DFT results

LDA gives ThSi2-type yttrium disilicide an atomic volume of 18 Å³ per atom. Experimentally, YSi2 (P6/mmm) has a volume of 17.71 Å³/atom (diffraction).

PET-OMat-S (machine-learned potential) gives Fe3Ni (Immm) an atomic volume of 12 Å³ per atom.

PBEsol predicts that V9Nb2 (C2/m) (at 6 GPa) has an atomic volume of 13 Å³ per atom.

optPBE-vdW gives U2Nb (I4/mmm) an atomic volume of 20 Å³ per atom.

rigid-ion Morse (force field) gives Sr4ZnO5 (I4) an atomic volume of 16 Å³ per atom.

r2SCAN-L gives Mg2CuInS4 (I-42m) an atomic volume of 22 Å³ per atom.

HSE06 predicts that Cd2Al3 (P-3m1) has an atomic volume of 22 Å³ per atom.

r2SCAN predicts that Ti3MoCu3 (R3m) (at 4.5 GPa) has an atomic volume of 14 Å³ per atom.

PET-OMat-S (machine-learned potential) gives Y2NiAl4Ge2 (I4/mmm) (biaxially strained by -3.6% in the (110) plane) an atomic volume of 18 Å³ per atom.

PBEsol predicts that Pb4ZnSeTe4 (I4/mmm) has an atomic volume of 31 Å³ per atom.

PBEsol gives WMn2Ge (P4/mmm) an atomic volume of 12 Å³ per atom.

r2SCAN gives In2Sc3Ga2N7 (I4mm) an atomic volume of 11 Å³ per atom.

PET-OMat-S (machine-learned potential) predicts that CoGe2 (cobalt digermanide) (I4/mcm) has an atomic volume of 14 Å³ per atom.

PET-MAD-S 1.6 (machine-learned potential) predicts that Rb4CsH5 (R-3m) has an atomic volume of 28 Å³ per atom.

PBEsol predicts that ordered Mg0.4Cd0.6Se (I-4m2) has an atomic volume of 27 Å³ per atom.

PET-OMat-S (machine-learned potential) predicts that TiCo (Pnma) has an atomic volume of 13 Å³ per atom.

rev-vdW-DF2 gives As2SbTe3 (P-3m1) an atomic volume of 29 Å³ per atom.

r2SCAN gives Hf2IrRhCo2Ga2 (P-4m2) an atomic volume of 15 Å³ per atom.

PET-OMat-S (machine-learned potential) predicts that Rb5LiSbAs (R3m) has an atomic volume of 41 Å³ per atom.

r2SCAN predicts that LuCu7O12 (Im-3) has an atomic volume of 9 Å³ per atom.

r2SCAN+D3(BJ) gives C13H10N4S5 (C2) (at 0.5 GPa) an atomic volume of 12 Å³ per atom.

TM gives NbAl5 (R32) an atomic volume of 16 Å³ per atom.

r2SCAN gives AgTlMnTe2 (F222) (at 2 GPa) an atomic volume of 28 Å³ per atom.

PET-MAD-S 1.6 (machine-learned potential) gives MoNiAg2Al6 (Amm2) (-3% axial strain in the [100] direction) an atomic volume of 15 Å³ per atom.